Ca3NiCu8 (R-3m)
functional: DFT (r2SCAN)
plasma frequency: 4.85 eV
rms Fermi velocity: 5.49 ×10⁵ m/s
resistivity times mean free path: 12.4 ×10⁻¹⁶ Ω m²
lowest plasma frequency: 4.50 eV
highest plasma frequency: 5.49 eV
resistivity times mean free path along best axis: 9.34 ×10⁻¹⁶ Ω m²

PdAuIn2 (P-3m1)
functional: DFT (r2SCAN)
resistivity times mean free path along worst axis: 16.6 ×10⁻¹⁶ Ω m²

PbGa2Cl2F6 (P-3m1)
functional: r2SCAN+rVV10
distance to the next valence band: 0.00 eV

Ti4Co5In (P4/mmm)
functional: DFT (r2SCAN)
nearest neighbours (Ti–Co): 2.50 Å
nearest neighbours (Co–In): 2.76 Å

Ag2In (C2/c)
functional: DFT (r2SCAN)
field gradient Vzz (Ag): 1.18 ×10²¹ V/m²
field gradient's asymmetry (Ag): 0.64
field gradient Vzz (In): 2.71 ×10²¹ V/m²
field gradient's asymmetry (In): 0.35
quadrupole coupling size (In): 50.6 MHz
highest NQR line (In): 8.35 MHz

Tb3CuSiS7 (P6_3)
functional: DFT (r2SCAN)
remark: 4f levels left out
gap slope with pressure: -24.0 meV/GPa
calculated gap slope with log volume: 1.81 eV
calculated least direct gap slope with log volume: 1.27 eV
hydrostatic bulk modulus: 75.4 GPa

C6H5CuOS (P2_12_12_1)
functional: r2SCAN+rVV10
nearest neighbours (H–O): 1.01 Å
nearest neighbours (H–C): 1.08 Å
nearest neighbours (C–O): 1.38 Å
nearest neighbours (C–C): 1.39 Å
nearest neighbours (C–S): 1.78 Å
nearest neighbours (Cu–S): 2.21 Å

Ti3RuSe6 (R-3)
functional: DFT (r2SCAN)
elastic constant (C15): -3.3 GPa

FePd3Pt4 (C2/m)
functional: DFT (r2SCAN)
mean Bader charge (Fe): 0.89 e
mean Bader charge (Pd): 0.02 e
mean Bader charge (Pt): -0.23 e

CaNiGa3 (Cmcm)
functional: DFT (r2SCAN)
electrons per atom (filled shells, Ni 3d): 8.9
band centre from the Fermi level (filled shells, Ni 3d): -1.91 eV
electrons per atom (filled shells, Ga 4s): 1.2
band centre from the Fermi level (filled shells, Ga 4s): -6.35 eV
electrons per atom (filled shells, Ga 4p): 2.4
band centre from the Fermi level (filled shells, Ga 4p): -3.17 eV

Li2Mn3F8 (P-1)
functional: r2SCAN+U
magnetisation: 0.38 T

Ba4Ir2O9 (P-3m1)
functional: hybrid DFT (HSE06)
sizes of the largest moments within atomic spheres (Ir): 0.87 μB
sizes of the largest moments within atomic spheres (O): 0.18 μB

Y3AgC (Pnma)
functional: DFT (r2SCAN)
nearest neighbours (Y–C): 2.41 Å
nearest neighbours (Y–Ag): 3.03 Å

3R-MoS2 (R3m)
functional: r2SCAN+rVV10
bulk modulus: 58 GPa
experiment: bulk modulus = 49 GPa (3-layer polytype, powder, 300 K, synchrotron X-ray diffraction)

La3Sc2Ga4 (C2/m)
functional: DFT (r2SCAN)
volume: 26.1 Å³ per atom

Hf4Sn2CN (P-3m1)
functional: DFT (r2SCAN)
interband ε2 (3 eV): 15
interband ε2 (5 eV): 9.9